Computed values

Crystal & Space group & System & Theory & Remark & Result & expt. \\
\hline
MgO & Pm-3n, #223 & - & PBEsol & - & formation energy -2.6 eV/atom & MgO (phase not stated): formation enthalpy = -601.7 kJ/mol (298 K, macrocrystalline) \\
La$_{2}$TiRuO$_{6}$ & P4/mmm, #123 & - & PBE & - & electronic DOS in a window of about ±0.2 eV centered on the Fermi energy 0.284 states/eV per atom & - \\
gamma-Sn$_{3}$N$_{4}$ & - & - & r2SCAN & - & volume 13 Å³ per atom & - \\
Al2SeS & P-6m2 & +1.6% biaxial strain in the (0001) plane & PBE+D3(BJ) & without LO-TO splitting & highest optical phonon frequency at Γ 473 cm⁻¹ & - \\
ordered Cd$_{0.5}$Zn$_{0.5}$Se$_{0.5}$Te$_{0.5}$ & Pmm2, #25 & -2% biaxial strain in the (001) plane & HSE06@PBE & - & theoretical smallest direct gap 1.466 eV & - \\
CoAu$_{2}$InSn & P3m1, #156 & - & PBE & - & volume 21 Å³ per atom & - \\
3R-WS$_{2}$ & - & -0.8% uniaxial strain along [11-20] & PBE+D3(BJ) & without LO-TO splitting & highest optical phonon frequency at Γ 433 cm⁻¹ & unstrained WS2 (P63/mmc): highest zone-centre phonon = 438.3 cm⁻¹ (powder, 300 K, infrared reflectance) \\
Ti2ZrS6 & P-3m1 & - & MACE-MPA-0+D3(BJ) (machine-learned potential) & - & single-crystal elastic constant C44 8.58 GPa; Poisson's ratio (Hill) 0.255 & - \\
YAlO$_{3}$ & R-3c, #167 & - & MACE-MPA-0+D3(BJ) (machine-learned potential) & - & energy difference ΔE with respect to the Pm-3m phase -89.65 meV atom⁻¹ & - \\
Si$_{2}$N$_{2}$O & Imm2, #44 & - & MACE-MPA-0 (machine-learned potential) & - & formation energy -1.7 eV/atom & Si2N2O (sinoite, Cmc21): formation enthalpy = -887.5 kJ/mol (298.15 K) \\
VTaSe$_{4}$ & Cmmm, #65 & - & optB88-vdW & - & magnetic moment per atom 0.3 μ_B/atom & - \\
CdMnCl$_{4}$ & - & sheet, +2% uniaxial strain in its plane, at right angles to a shortest lattice vector & PBE & - & maximum local spin moment 4.462 μB; total energy per atom referenced to zero strain 1.378 meV atom⁻¹; uniaxial stress as force per unit width (positive for tension) 0.543 N/m & - \\